Computed values

Ni2Sn [P63/mmc] by SevenNet-0 (machine-learned potential) => volume 14.1 Å³ per atom
monoclinic Pb3SeTe2 [C2/m, monoclinic], Immm ordered phase by MACE-MPA-0 (machine-learned potential) => volume 33.7 Å³ per atom
monoclinic Ga4N3As [Cm, monoclinic] by PET-OMat-S (machine-learned potential) => volume 14.4 Å³ per atom
rutile ZnF2 [P42/mnm, tetragonal], -0.8% uniaxial deformation along [100] by MACE-MPA-0+D3(BJ) (machine-learned potential) => volume 12.0 Å³ per atom [observed: unstrained ZnF2 (P42/mnm): volume = 11.56 Å³/atom (diffraction)]
BaSrSi4 [P2/m], +1.5% biaxial strain in the (010) plane by LDA => volume 23.8 Å³ per atom
WTiO4 [I-4m2] by PBE => volume 11.3 Å³ per atom
orthorhombic Al4P3N [Amm2, orthorhombic] by LDA => volume 17.1 Å³ per atom
rhombohedral In2GaAlS6 [R3, rhombohedral], 50% unlike-species pairs, R3 ordering by PET-OMAD-S (machine-learned potential) => volume 19.7 Å³ per atom
rhombohedral SrCaIr3O8 [R3m, rhombohedral] by PBEsol => volume 13.4 Å³ per atom
monoclinic BaSrTi2O6 [Cm, monoclinic], -1% (001) biaxial strain by PBEsol => volume 12.2 Å³ per atom
hexagonal K5AuPSb [P63mc, hexagonal] by PET-MAD-S 1.6+D3(BJ) (machine-learned potential) => volume 34.9 Å³ per atom
trigonal CdZnSe2 [P3m1, trigonal], under 2 GPa pressure by PET-MAD-S 1.6 (machine-learned potential) => volume 24.8 Å³ per atom
Mo2SSe3 [P-3m1] by PET-OMAD-S+D3(BJ) (machine-learned potential) => volume 18.1 Å³ per atom
monoclinic GaB4P5 [Cm, monoclinic] by PET-OMat-S (machine-learned potential) => volume 13.2 Å³ per atom
rhombohedral AgCu3O2 [R-3m, rhombohedral], under 4 GPa pressure by PBE => volume 14.1 Å³ per atom
hexagonal WSi2, -2% (11-20) biaxial strain by PET-MAD-S 1.6 (machine-learned potential) => volume 12.9 Å³ per atom [observed: unstrained WSi2 (I4/mmm): volume = 13.48 Å³/atom (diffraction)]
rhombohedral TaSi4C5 [R3m, rhombohedral] by PET-OMat-S (machine-learned potential) => volume 11.2 Å³ per atom
trigonal MgS [P3m1, trigonal], +1% (0001) biaxial strain by PBE => volume 23.4 Å³ per atom [observed: unstrained MgS (Fm-3m): volume = 17.61 Å³/atom (diffraction)]
monoclinic Pd3Cd3Bi2 [Pm, monoclinic] by PET-OMAD-S (machine-learned potential) => volume 20.1 Å³ per atom
orthorhombic BaTeSe [Fmmm, orthorhombic] by PET-OMat-S (machine-learned potential) => volume 36.5 Å³ per atom
orthorhombic Al5NP3As [Imm2, orthorhombic] by r²SCAN => volume 18.4 Å³ per atom
K3Sb [P63/mmc] by r²SCAN => volume 43.0 Å³ per atom [observed: volume = 42.02 Å³/atom (diffraction)]
tetragonal Ga5InN6 [P4/mmm, tetragonal] by r²SCAN => volume 10.1 Å³ per atom
ZrTiN2 [P4/mmm] by vdW-DF-cx => volume 10.8 Å³ per atom